* TaTiCN (space group No. 187): SevenNet-0 (machine-learned potential) formation energy -0.84 eV/atom
* InGaNBi (space group P3m1): HSE06 formation energy 0.21 eV/atom
* KGeSb (space group No. 160): SG4 elastic Debye temperature 221.2 K
* stannite Cu2HgGeTe4: PET-OMAD-S (machine-learned potential) lowest optical phonon at the zone centre (negative if imaginary) 31.78 cm⁻¹
* AgBi3O6 (space group P2/m): MACE-MPA-0 (machine-learned potential) formation energy -1.10 eV/atom
* ZnSnSb2 (space group I-42d), +0.75% biaxial strain in the (110) plane: optB88-vdW energy relative to the unstrained cell 0.850 meV/atom, mean in-plane stress, positive in tension 0.604 GPa
* Zn (space group No. 166): GGA-PBEsol phonon-limited resistivity at 300 K 7.7 μΩ cm; vs measured: Zn (hexagonal, P63/mmc): resistivity 6 μΩ cm (298 K)
* Hg2Cd4TeSSe4 (space group No. 8): SG4 volume 28.8 Å³/atom
* Ag2ZnSiS2Se2 (space group No. 42): HSE12 volume 22.6 Å³/atom
* TaAl4 (space group No. 87): GGA-PBEsol volume 16.0 Å³/atom
* MgScNiCu (space group No. 216): HLE17 density of states within about 0.2 eV of the Fermi level 0.768 states/eV per atom, mean Fermi velocity 4.454 10⁵ m/s
* Sr2La2O2Te3 (space group C2/m): optB86b-vdW computed smallest direct gap 1.486 eV
* Pt2AgGa2 (space group No. 164), in the Pt2ZnGa2 lattice: HISS lowest optical phonon at the zone centre (negative if imaginary) 89.25 cm⁻¹
* Zr3S2Se4 (space group No. 164), +2% biaxial (0001) strain at constant perpendicular cell length: rVV10+SOC lowest optical phonon at the zone centre (negative if imaginary) 19.35 cm⁻¹
* SrYAl4 (space group No. 119): r²SCAN+SOC density of states within about 0.2 eV of the Fermi level 0.619 states/eV per atom
* wolframite-type ScTaO4, uniaxial [100] strain of +2%: r²SCAN+D3(BJ) lowest optical phonon at the zone centre (negative if imaginary) 115.6 cm⁻¹, mean electronic relative permittivity 4.671, long-wavelength refractive index (mean over directions) 2.161
* Cs2CdTe2 (space group No. 72): TASK computed smallest direct gap 3.409 eV
* VCrIr3Co3 (space group No. 187): optB88-vdW (remark: doubtful: it includes the strain energy of another functional's geometry) formation energy -0.23 eV/atom
* Hf5Cd (space group No. 123), uniaxial [100] strain of -1%: GGA-PBEsol density of states within about 0.2 eV of the Fermi level 1.139 states/eV per atom, energy relative to the unstrained cell 0.674 meV/atom, uniaxial stress, positive in tension -1.172 GPa
* CaAuLi (space group No. 44), in the CaAuAg lattice: r²SCAN mean distance to the nearest neighbour 2.869 Å, mean distance from the Li site to its 10 nearest neighbours 3.075 Å
* GeSi2 (space group No. 74), uniaxial [010] strain of -0.5%: r²SCAN lattice constant a 3.898 Å, lattice constant b 11.63 Å, lattice constant c 5.518 Å, density 3.420 g/cm³, mean distance to the nearest neighbour 2.365 Å, shortest distance from Ge to its first shell of neighbours 2.397 Å
* AuBe5-type ZrNi5: GGA-PBEsol volume 12.0 Å³/atom
* Li2MnSnSe4 (space group I-4), +1.5% biaxial strain in the (001) plane: RS-DDH computed band gap 2.67 eV; vs measured: unstrained Li2MnSnSe4 (orthorhombic): band gap 2.03 eV
* Pd2AgZn (space group No. 123), in the Au2AgZn lattice: rMS-RPBEl computed band gap 0.00 eV
* MgTaIr2 (space group No. 123): GGA-PBEsol volume 15.4 Å³/atom
* Ta3TiW4 (space group No. 123): vdW-DF3-opt1 formation energy -0.06 eV/atom
* LaPdMnGe2 (space group I-4m2), at 10 GPa: BEEF-vdW density of states within about 0.2 eV of the Fermi level 0.483 states/eV per atom, spin polarisation near the Fermi level -1.82 %, largest spin moment on one atom 3.370 μB
* KLaSrF6 (space group P3): HSE06 elastic constant C33 111.4 GPa, elastic constant C44 28.46 GPa, Poisson's ratio (Hill average) 0.272, longitudinal speed of sound in a polycrystal 4.592 km/s, transverse speed of sound in a polycrystal 2.569 km/s, elastic Debye temperature 342.1 K
* CaSnO3 (space group Cmcm), +2% uniaxial strain along [100]: r²SCAN+D3(BJ)-ATM static dielectric constant 12.7; vs measured: unstrained CaSnO3 (perovskite, Pnma): static permittivity 14 (ceramic, 293 K, at 1 MHz)
* La2Lu4CuAg (space group I4mm): optPBE-vdW volume 27.7 Å³/atom
* ZnTlAlSe3Te (space group No. 1), ε_biax = -0.5% in the (001) plane: evGW@r²SCAN computed smallest direct gap 1.627 eV
* Hf3N4 (space group No. 227): PET-MAD-S 1.6 (machine-learned potential) volume 13.1 Å³/atom; vs measured: Hf3N4 (I-43d): volume 10.75 Å³/atom (diffraction)